DFT results

Co3NiTi2 (space group Amm2, No. 38) was studied in PET-OMat-S (machine-learned potential), where its volume per atom equals 12.2 A^3/atom.
Within DFT-PBE, CdMgSn2O6 (space group R3) (-1.2% biaxial strain in the (11-20) plane) is found to have a volume per atom of 12.4 A^3/atom.
wurtzite CuCl (space group P63mc) was studied in DFT-PBE, where its volume per atom equals 20.0 A^3/atom. As measured, it has a volume of 21.25 Å³/atom (diffraction).
Within GFN1-xTB (tight binding), w-BN (uniaxially strained by +2% along [1-100]) is found to have a volume per atom of 6.0 A^3/atom. Experiment gives unstrained BN (F-43m) a volume of 5.91 Å³/atom (diffraction).
Ti3Nb2VN6 (space group Amm2) (+1.5% biaxial strain in the (001) plane) was studied in DFT-PBE, where its volume per atom equals 10.0 A^3/atom.
Within EAM (force field), Cu is found to have a volume per atom of 11.8 A^3/atom. In the lab, it shows a volume of 11.81 Å³/atom (diffraction).
Within PBE+D3(BJ), HfSSe (space group P-3m1, No. 164) (P-3m1 atomic arrangement with 25% mixed pairs) is found to have a volume per atom of 22.9 A^3/atom.
Ti3Pt (space group Pm-3n, No. 223) was studied in EAM (force field), where its volume per atom equals 17.2 A^3/atom. Measurements on it find a volume of 15.91 Å³/atom (diffraction).
TaNbO5 (space group I4mm, No. 107) was studied in DFT-PBEsol, where its volume per atom equals 18.8 A^3/atom.
LaLuO3 (space group I4/mcm, No. 140) was studied in vdW-DF, where its volume per atom equals 15.5 A^3/atom.
WMoCo6 (space group P-6m2, No. 187) (uniaxially strained by -2% along [11-20]) was studied in DFT-PBE, where its volume per atom equals 11.4 A^3/atom.
Co6CdP4 (space group P-6m2) was studied in DFT-PBE, where its volume per atom equals 11.6 A^3/atom.
Within r2SCAN+D3(BJ), GaB2N3 (space group P-6m2) is found to have a volume per atom of 10.9 A^3/atom.
Within DFT-PBE, LaSi2NbO8 (space group I-4m2, No. 119) ((001) in-plane biaxial strain of +2.25%) is found to have a volume per atom of 12.5 A^3/atom.
Within DFT-PBEsol, cubic Laves phase YCo2 is found to have a volume per atom of 14.6 A^3/atom. Measurements on YCo2 (Fd-3m) find a volume of 15.65 Å³/atom (diffraction).
Within SevenNet-0 (machine-learned potential), Ti3Ni3Al2 (space group Pm) (+1% biaxial strain in the (001) plane) is found to have a volume per atom of 13.7 A^3/atom.
TaMo (space group R-3m, No. 166) was studied in DFT (r2SCAN), where its volume per atom equals 16.7 A^3/atom.
CaMnSnO4 (space group Imma, No. 74) (uniaxially strained by +1% along [100]) was studied in MACE-MPA-0 (machine-learned potential), where its volume per atom equals 14.4 A^3/atom.
Within DFT-PBEsol, CaCdAsCl (space group P-6m2, No. 187) is found to have a volume per atom of 27.9 A^3/atom.
Ba2YTi3O8 (space group P4/mmm, No. 123) was studied in PW91, where its volume per atom equals 13.1 A^3/atom.
Within vdW-DF-C09, PbTiO3 (space group P4mm, No. 99) ((001) in-plane biaxial strain of +2.4%) is found to have a volume per atom of 12.5 A^3/atom. In the lab, unstrained PbTiO3 (P4mm) shows a volume of 12.68 Å³/atom (298 K, diffraction).
FePd (space group Pm-3m, No. 221) (at a pressure of 4.5 GPa) was studied in DFT-PBEsol (remark: not the ground state), where its volume per atom equals 13.2 A^3/atom.
Pb2STe (space group R-3m, No. 166) ((11-20) in-plane biaxial strain of +0.5%) was studied in PET-OMAD-S (machine-learned potential), where its volume per atom equals 29.6 A^3/atom.
Ga5AlP6 (space group Cm, No. 8) ((001) in-plane biaxial strain of +1.5%) was studied in MACE-MPA-0 (machine-learned potential), where its volume per atom equals 21.3 A^3/atom.
Within DFT-PBEsol, Hf5Zr2C7 (space group I4/mmm, No. 139) ((001) in-plane biaxial strain of -3%) is found to have a volume per atom of 11.8 A^3/atom.
Within DFT-PBEsol, SnSi2O6 (space group C2, No. 5) ((100) in-plane biaxial strain of -1.2%) is found to have a volume per atom of 13.9 A^3/atom.
Within DFT-PBEsol, PbAlS2F (space group P4/mmm, No. 123) is found to have a volume per atom of 17.2 A^3/atom.
Within DFT (r2SCAN), HgZnS2 (space group P63mc, No. 186) (uniaxially strained by +1.5% along [1-100]) is found to have a volume per atom of 22.8 A^3/atom.
Si2GeO6 (space group C2, No. 5) ((001) in-plane biaxial strain of -2%) was studied in CHGNet 0.3.0 (machine-learned potential), where its volume per atom equals 13.4 A^3/atom.
β-Si3N4 ((0001) in-plane biaxial strain of +1.5%) was studied in DFT-PBEsol, where its volume per atom equals 10.7 A^3/atom. Experimentally, unstrained Si3N4 (P63/m) has a volume of 10.39 Å³/atom (150 K, diffraction).
Within DFT-PBEsol, Mg2CdZnS4 (space group Pm, No. 6) ((010) in-plane biaxial strain of +2.25%) is found to have a volume per atom of 22.8 A^3/atom.
AgCu2AuSn2 (space group I4mm, No. 107) was studied in DFT (LDA), where its volume per atom equals 17.2 A^3/atom.